Computed values

N12 gives Cs2CaCdBi2 in P-4m2 a volume of 42 Å³ per atom.
DFT-r2SCAN predicts that SiGe5N8 in Cc, monoclinic has a volume of 12 Å³ per atom.
r2SCAN+D4 gives ZnCdS2 in P4/mmm, tetragonal a volume of 18 Å³ per atom.
rMS-RPBEl predicts that TiTaWAl in Pmmm, orthorhombic has a volume of 16 Å³ per atom.
DFT-r2SCAN predicts that rock-salt ZrC in Fm-3m (-3% biaxial strain in the (110) plane) has a volume of 13 Å³ per atom. As measured, unstrained ZrC (Fm-3m) has a volume of 12.98 Å³/atom (298 K, diffraction).
DFT-HSE06 gives Rb2CrBr4 in I4/mmm, tetragonal a volume of 35 Å³ per atom.
PBEsol+D3(BJ) predicts that CdHg4STe4 in Imm2, orthorhombic has a volume of 32 Å³ per atom.
DFT-r2SCAN gives Li2O in P42/mnm (-3.6% biaxial strain in the (110) plane) a volume of 9 Å³ per atom. Experiment gives unstrained Li2O (Fm-3m) a volume of 8.26 Å³/atom (diffraction).
PET-OMAD-S (machine-learned potential) predicts that Cs4Cu4Te3Se in Cm, monoclinic (-4.5% uniaxial strain along [100]) has a volume of 38 Å³ per atom.
DFT-HSE06 predicts that half-Heusler TiIrSb in F-43m has a volume of 19 Å³ per atom.
rVV10 gives vanadium(IV) sulfide in R-3m, rhombohedral (remark: not the ground state; doubtful) a volume of 18 Å³ per atom.
r2SCAN+rVV10 gives TiPtGe in P63mc, hexagonal a volume of 16 Å³ per atom.
r2SCAN+rVV10 predicts that MgHfPd2 in Fm-3m, cubic has a volume of 17 Å³ per atom.
HSE06+D3(BJ) gives 3R-niobium(IV) sulfide a volume of 18 Å³ per atom.
HISS gives CaAgCuSi2 in I-4m2 (at 3 GPa) a volume of 17 Å³ per atom.
DFT-HSE06 predicts that BaNiZnAl2 in I4mm, tetragonal has a volume of 22 Å³ per atom.
SCAN+rVV10 predicts that CuAlSeTe in I212121, orthorhombic has a volume of 24 Å³ per atom.
vdW-DF3-opt1 gives xenon(II) fluoride in I4/mmm, tetragonal (at 2 GPa) a volume of 18 Å³ per atom.
PBE0 predicts that wurtzite InSb in P63mc (+1.5% uniaxial strain along [0001]) has a volume of 35 Å³ per atom. In the lab, unstrained InSb (F-43m) shows a volume of 34.12 Å³/atom (diffraction).
DFT-r2SCAN gives Ta2MoN3 in R32, rhombohedral a volume of 11 Å³ per atom.
DFT-PBEsol predicts that MnCo2Al3 in P4/mmm has a volume of 12 Å³ per atom.
r2SCAN0 predicts that lanthanum orthovanadate in I41/a, tetragonal has a volume of 13 Å³ per atom. Experimentally, LaVO4 (P21/c) has a volume of 13.90 Å³/atom (293 K, diffraction).
DFT-r2SCAN predicts that Nb2Pb in I4/mmm, tetragonal has a volume of 20 Å³ per atom.
HSEsol gives Ca6AgAuGa4 in I4/mmm, tetragonal a volume of 24 Å³ per atom.